Co2Si3Se3 (R-3, rhombohedral) by r2SCAN+rVV10 -> shear modulus 92 GPa, Young's modulus E 219 GPa
MoPO4 (Cmcm), temperature: 300 by r2SCAN+U (remark: without scattering by spins) -> largest principal value of the r2SCAN+U BTE lattice thermal conductivity tensor at room temperature 31.94 W/mK, directionally averaged isotopically pure lattice thermal conductivity κ_lat at room temperature from the Boltzmann transport equation with r²SCAN+U 26.38 W/mK, κph,a (300 K, r2SCAN+U BTE) 31.94 W/mK, b-axis κL at room temperature from the phonon BTE with r2SCAN+U 19.54 W/mK, c-axis lattice thermal conductivity at room temperature from the Boltzmann transport equation with r2SCAN+U 24.92 W/mK
TaTcSi (P-62m) by r2SCAN meta-GGA -> incompressibility 259 GPa
LiBa2GaP2S (I-4m2, tetragonal) by Meep, on r2SCAN with the gap of HSE06 -> wire-grid polarizer extinction ratio at 248 nm 46.8 dB, wire-grid polarizer transmittance at 248 nm 39 %
CaGa2O4 (Fd-3m, cubic) by HSE06 hybrid DFT -> assured DOS mass md* for electrons from HSE06 0.32 m_e, smallest vertical energy difference, up to 5 eV, between the electron band and the next band near the conduction band edge in HSE06 2.98 eV
CdBi3 (Pm-3m, cubic) by r2SCAN+rVV10 -> shear modulus 7 GPa, Young's modulus E 20 GPa
Mg2Si5As8 (P-42m, tetragonal) by r2SCAN meta-GGA -> density ρ 3.87 g/cc, atomisation energy per atom 3.51 eV atom⁻¹
TaBO4 (I41/a, tetragonal) by HSE06 hybrid DFT -> average volume per atom 8.1 A^3/atom [lab value: TaBO4 (I41/amd): volume 8.82 Å³/atom (diffraction)]
AlHTe (Pbca, orthorhombic) by HSE06+D3 -> calculated band gap Eg 3.21 eV
Mg2Zn3Ga (P63/mmc), (11-22) surface by r2SCAN meta-GGA -> E_vac − EF 4.03 eV
KSrBi (Pnma, orthorhombic) by r2SCAN+rVV10 -> average volume per atom 41.0 A^3/atom
Ca5Ni2In (I4/mcm, tetragonal) by r2SCAN meta-GGA -> incompressibility 35 GPa
Li2VO3 (Cc) by r2SCAN+U -> calculated lowest direct bandgap 0.90 eV
BeSc2S4(100) slab (Fd-3m, cubic) by r2SCAN meta-GGA (remark: may be polar) -> surface formation energy 0.80 J/m2
Ta3Mo3N4 (Cm, monoclinic) by r2SCAN meta-GGA -> incompressibility 331 GPa
SnSe2 (I-42d) by r2SCAN+rVV10 -> average volume per atom 30.4 A^3/atom [lab value: SnSe2 (P-3m1): volume 25.64 Å³/atom (diffraction)]
Chevrel-phase Mo3S4 by r2SCAN+rVV10 -> density ρ 5.20 g/cc, energy relative to the most stable decomposition products 65 meV/atom, atomisation energy per atom 5.11 eV atom⁻¹, N(EF) 0.55 per eV per atom [lab value: density 5.2 g/cm³ (X-ray density from lattice parameters)]
LiY2TaO6 (P21/c, monoclinic) by r2SCAN with the gap of HSE06, with independent particles -> largest principal value of the long-wavelength refractive index n∞ 2.01, WDD single-effective-oscillator energy Eo 10.0 eV
Hf2CO2 (P-3m1), carriers: both by a model fitted to full electron-phonon transport (PBEsol, on bands fitted to HSE06's) -> n-type PF_max (averaged over directions, model fitted to full electron-phonon matrix elements) 27 μW/(cm K²)
Cu2CdSiSe3S (Cm, monoclinic) by r2SCAN meta-GGA -> ΔEf -0.51 eV atom⁻¹
KNbO2F2(100) slab (Pbcm, orthorhombic) by r2SCAN meta-GGA -> surface formation energy 0.38 J/m2
BeGa2ThN4 (P3121, trigonal) by r2SCAN meta-GGA -> total (electronic + ionic) dielectric constant 28.1
2H-AuAlO2 (P63/mmc, hexagonal) by r2SCAN meta-GGA -> incompressibility 195 GPa
Hf2B2N (P63/mmc, hexagonal) by r2SCAN meta-GGA -> ΔEf -1.35 eV atom⁻¹